[RPA@r²SCAN] SrPbO2 (space group P4mm) (remark: doubtful: the cell and its end members may not have kept one structure): energy of mixing from PbO and SrO in the P4/nmm structure = -1.185 meV/atom
[HSE06+BSE] rhombohedral AlGa₂InO₆ (space group R3̄), -0.75% (0001) biaxial strain: refractive index at 589 nm with excitons = 1.972
[r²SCAN] tetragonal Mn₄CP (space group I422) (remark: without LO-TO splitting): top optical phonon = 441 cm⁻¹
[GGA-PBEsol] trigonal Sn₂CuPd₂ (space group P3̄m1): bulk modulus = 116 GPa
[HSE06] orthorhombic Mo₅Ta (space group Cmmm): volume = 15.8 Å³ per atom
[rVV10] trigonal Mn₂HfS₆ (space group P3̄m1) (remark: without LO-TO splitting): top optical phonon = 338 cm⁻¹
[GGA-PBEsol] monoclinic GaInSc₂N₄ (space group Cm): volume = 11.1 Å³ per atom
[r²SCAN+rVV10] Zr2MnFeRu4 (space group I4/mmm): net moment = 0.96 μB per atom
[rVV10] monoclinic SnGe₃S₄ (space group Pm): calculated smallest direct gap = 1.302 eV [experiment: Ge0.75Sn0.25S (Pnma): smallest direct gap 1.43 eV (nanostructure, diffuse reflectance)]
[HSE06] tetragonal Fe₂BaSi₂N (space group I4/mmm) (remark: doubtful): lowest optical phonon at the zone centre (negative if imaginary) = 123.8 cm⁻¹
[LDA] rhombohedral Zr₃N₂ (space group R3̄m) (remark: doubtful: the average over energy may be far from the value at the Fermi level itself, and can even change the other way): density of states within about 0.2 eV of the Fermi level = 0.535 states/eV per atom
[GGA-PBEsol] tetragonal ScAsTe (space group P4/nmm): volume = 21.4 Å³ per atom
[revTPSS] hexagonal cadmium oxide (CdO) (space group P6₃/m): calculated band gap = 0.25 eV [experiment: CdO (Fm-3m): optical gap 2.3 eV (undoped)]
[r²SCAN+D3(BJ)] monoclinic SnHfS₂Se₂ (space group Cm), uniaxial strain ∥ [001]: -4.5%: density of states within about 0.2 eV of the Fermi level = 0.057 states/eV per atom, energy relative to the unstrained cell = 15.86 meV/atom, uniaxial stress, positive in tension = -4.648 GPa
[r²SCAN+D3(BJ)] monoclinic LuAcO₂Se (space group C2/m) (remark: doubtful: it includes the strain energy of another functional's geometry): energy of formation = -3.33 eV per atom
[HSE06] ZnGdPtGe2 (space group I-4m2): net moment = 1.42 μB per atom
[LDA] rhombohedral AlBN₂ (space group R3m), pressurized to 3 GPa: volume = 7.9 Å³ per atom
[PET-OMat-S (machine-learned potential)] trigonal Ir₂CoSi₆ (space group P3̄m1): bulk modulus = 172 GPa
[OFR2] rhombohedral In₃Se (space group R3̄m) (remark: doubtful: it includes the strain energy of another functional's geometry): energy of formation = -0.25 eV per atom
[r²SCAN+SOC] hexagonal Zr₂CSb (space group P6₃/mmc): volume = 18.0 Å³ per atom
[GGA-PBEsol] monoclinic InBiNa₂Se₄ (space group P2/m): transverse speed of sound in a polycrystal = 2.013 km/s, elastic Debye temperature = 227.2 K
[GGA-PBEsol] tetragonal magnesium orthosilicate (Mg₂SiO₄) (space group I4̄2d): lowest optical phonon at the zone centre (negative if imaginary) = 120.1 cm⁻¹, mean lattice thermal conductivity at 300 K = 7.382 W/(m K), lattice thermal conductivity across the c axis at 300 K = 7.545 W/(m K), lattice thermal conductivity along the c axis at 300 K = 7.056 W/(m K), mean lattice thermal conductivity at 300 K with a single isotope of each element = 7.440 W/(m K) [experiment: Mg2SiO4 (forsterite, Pnma): thermal conductivity 5.12 W/(m K) (average over directions), thermal conductivity 5.06 W/(m K)]
[r²SCAN] Mg2ScZn6 (space group P6/mmm): density = 5.373 g/cm³, mean distance to the nearest neighbour = 2.652 Å, lattice constant a = 7.547 Å, lattice constant c = 3.044 Å, mean distance from the Sc site to its 14 nearest neighbours = 2.958 Å
[r²SCAN0] orthorhombic ZnAu₂SiS₄ (space group Pmn2₁), -3.6% (001) biaxial strain: calculated smallest direct gap = 3.372 eV
[MACE-MPA-0 (machine-learned potential)] tetragonal InRhIrZr (space group I4̄m2): bulk modulus = 186 GPa
[r²SCAN] hexagonal nickel nitride, -1.2% (101̄0) biaxial strain: lattice constant c = 4.189 Å, density = 8.310 g/cm³, mean distance to the nearest neighbour = 1.854 Å, shortest distance from Ni to its first shell of neighbours = 1.851 Å, longest distance from Ni to its first shell of neighbours = 1.866 Å, strain normal to the (10-10) plane = 1.347 % [experiment: unstrained Ni3N (P6322): a = 4.622, c = 4.306 Å; unstrained Ni3N (hexagonal, P6322): density 7.66 g/cm³]
[MS-PBEl] tetragonal Al₂Cu₂Pd₂TiZr (space group P4̄m2): density of states within about 0.2 eV of the Fermi level = 0.451 states/eV per atom
[PET-MAD-S 1.6 (machine-learned potential)] tetragonal Al₄NPAs₂ (space group P4̄2m), +2% (001) biaxial strain (remark: without LO-TO splitting): top optical phonon = 489 cm⁻¹
[GGA-PBEsol] CdHg4Zn3Te8 (space group P3m1): volume = 32.0 Å³ per atom
[HSEsol] ZnHgTi2O6 (space group R3), +1.2% uniaxial strain along [0001]: calculated smallest direct gap = 3.929 eV
[GGA-PBEsol] tetragonal CuNb₂Ge (space group P4/mmm): volume = 15.2 Å³ per atom
[r²SCAN] MgZrRu4 (space group F-43m): volume = 16.0 Å³ per atom